Simulation summary

formula; symmetry; case; functional; remark; result; observed
BiScSeTe2; -; neutral V_Te center (next to 1 Bi and 2 Sc) in a sheet, 20-site supercell; revTPSS; doubtful; CBM depth below vacuum 4.69 eV; -
Li2ScInO4; I-4m2; -; r²SCAN; -; effective mass of electrons 0.43 m0; -
PtSSe; -; two-dimensional (2D) nanosheet; LDA+SOC; -; electronic density of states near the Fermi level (within about 0.4 eV) 0.012 states/eV per atom; -
cubic titanium hydride; -; (110) face, 10.8 Å thick; r²SCAN; -; γ_surf 1.72 J/m2; -
Ti2Mo2CN3; Imm2; -; GGA-PBEsol; -; average volume per atom 9.8 Å3/atom; -
AgAl3; C2/m; (001) surface, 4.8 Å film; LDA; -; theoretical VBM–CBM gap 0.00 eV; -
Sn2Si3CGe4; Cm; (010) face, 7.8 Å thick; GGA-PBEsol; -; work function φ 4.57 eV; -
silicon carbide (SiC); P63/mmc; (10-10) face, 7.5 Å thick; GGA-PBE; -; "mean distance to the closest neighbouring atom 1.997 angstrom; film thickness t from the outermost nuclear positions 6.440 angstrom; separation of the closest pair of atoms 1.972 angstrom"; -
Ba2AgSb; Fm-3m; -; PET-OMAD-S (machine-learned potential); -; E_form -0.67 eV atom⁻¹; -
SnGeSi2O8; P-1; -; GGA-PBEsol; -; average volume per atom 9.2 Å3/atom; -
NbVMoO8; Cm; -; r²SCAN; doubtful: two programs disagree under PBEsol; c-axis lattice parameter 3.962 angstrom; -
Mg3ZnO4; P4/mmm; (110) face, 4.3 Å thick; GGA-PBE; -; "mean distance to the closest neighbouring atom 2.119 angstrom; film thickness t from the outermost nuclear positions 2.301 angstrom; separation of the closest pair of atoms 2.113 angstrom"; -
MnNbAs2; P-3m1; -; PET-OMat-S (machine-learned potential); -; average volume per atom 17.0 Å3/atom; -
In8Te4SeS3; -; two-dimensional (2D) nanosheet; r²SCAN; doubtful; valence band maximum below the vacuum level 5.36 eV; -
BiSbSe2Te; R3m; two-dimensional (2D) nanosheet, 1-layer; HSE06@PBE; -; valence band maximum below the vacuum level 5.81 eV; -
In2Al2SiO8; C2/m; -; SevenNet-0 (machine-learned potential); -; E_form -2.25 eV atom⁻¹; -
chalcopyrite MgSiN2; I-42d; (110) surface, 8.1 Å film; AM05; doubtful; theoretical minimum direct energy gap 2.020 eV; MgSiN2 (Pna21): smallest direct gap 6.35 eV (film, optical transmittance)
Ru2PtNi; Cm; (010) face, 6.6 Å thick; GGA-PBEsol; -; work function φ 4.81 eV; -
hafnium ditelluride (HfTe2); Fd-3m; -; r²SCAN; -; theoretical E_gap (HOMO-LUMO) 0.000 eV; -
H2CdO2; -; neutral V_O center in a sheet, 35-atom supercell, referenced to the pure elements; GGA-PBEsol; -; defect formation energy 3.20 eV; -
Bi3SbSeTe5; -; neutral Se_Bi center (site 1 of 3) in a sheet, 20-site supercell; r²SCAN; doubtful; work function φ 5.33 eV; -
In4GaP5; Imm2; -; GGA-PBEsol; -; average volume per atom 24.3 Å3/atom; -
W2Mo2S5Se3; -; two-dimensional (2D) nanosheet; LDA; doubtful; CBM depth below vacuum 3.99 eV; -
Ca3Sr; Pm-3m; (111) surface, 6.4 Å film; GGA-PBEsol; -; γ_surf 0.46 J/m2; -